CeNiC2 (Amm2) was studied in PBE+D3, where its ΔEf equals -0.22 eV/atom.

When HfCo (Pm-3m) is measured, the formation enthalpy is -95 kJ/mol (experimental value quoted from Guo and Kleppa). B2 HfCo (Pm-3m) was studied in B3LYP, where its ΔEf equals -0.50 eV/atom.

Measurements on Cu3Au (Pm-3m) find a formation enthalpy of -26.8 kJ/mol (L12). Within PBE0, L12 Cu3Au is found to have a ΔEf of -0.07 eV/atom.

chalcopyrite lithium gallium telluride (I-42d) was studied in PBEsol, where its ΔEf equals -0.58 eV/atom.

Within r2SCAN+D3, BaLa2ZnO5 (I4/mcm) is found to have a ΔEf of -3.12 eV/atom.

Within rVV10, Li2ZnGe (F-43m) is found to have a ΔEf of -0.31 eV/atom.

As measured, MnAl2O4 (Fd-3m) has a formation enthalpy of -2104.6 kJ/mol (298 K). galaxite (manganese aluminate) was studied in MS2, where its ΔEf equals -2.72 eV/atom.

When AlSb (F-43m) is measured, the formation enthalpy is -12.44 kcal/mol, or -0.2697 eV/atom (sphalerite, 298 K, extrapolated from 800 K with constant ΔCp, solid-electrolyte emf). Within rVV10, zinc-blende aluminum antimonide is found to have a ΔEf of -0.18 eV/atom.